Formula & Space group & System & Method & Remark & Result & measured \\
\hline
GeTi3O8 & P312, no. 149 & uniaxially strained by -4.5% along [0001] & r²SCAN & - & average volume per atom 22.7 Å³ per atom & - \\
antifluorite PbMg2 & - & - & GGA-PBEsol & without LO-TO splitting & highest Γ-point phonon frequency 204 cm⁻¹ & - \\
NbTaO5 & P2/m, no. 10 & - & GGA-PBE & doubtful & conduction-band effective mass 0.42 m_0 & - \\
Ti2ZrHfSi8 & C222, no. 21 & strained +2.4% in shear between [100] and [001] & LAK & - & near-Fermi-level density of states (DOS, window half-width ≈ 0.4 eV) 0.307 states/eV per atom & - \\
Ni & - & - & PW91 & - & average volume per atom 10.8 Å³ per atom & volume = 10.94 Å³/atom (diffraction) \\
WSSe & P-3m1 & +2% uniaxial strain along [11-20], other dimensions held & GFN1-xTB (tight binding) & - & calculated Eg (direct) 1.907 eV & WSSe (alloy, P63/mmc): optical gap = 1.77 eV (1 layer, micro-photoluminescence peak) \\
SrGeN2 & P4/nmm & - & PBE+D2 & doubtful & near-Fermi-level density of states (DOS, window half-width ≈ 0.2 eV) 0.150 states/eV per atom & - \\
NbTaYLaO8 & P2, no. 3 & ε_biax = +0.75% in the (001) plane & GGA-PBEsol & - & average volume per atom 12.9 Å³ per atom & - \\
VMoS3Te & P3m1, no. 156 & under biaxial strain of +2.4% in the (0001) plane, other dimensions fixed & LDA & - & magnetization M 0.06 μ_B/atom & - \\
GeSe & - & two-dimensional crystal, +3% equibiaxial in-plane strain & PW91 & - & electron affinity (EA) 3.67 eV & - \\
Nb3Sr2BaO9 & P4/mmm, no. 123 & ε_biax = +1.6% in the (110) plane & SCAN & - & calculated electronic band gap 0.00 eV & - \\
AlCu2Ag & F-43m, no. 216 & in the unit cell of AgCu2Sn & r2SCAN+rVV10 & - & calculated electronic band gap 0.00 eV & - \\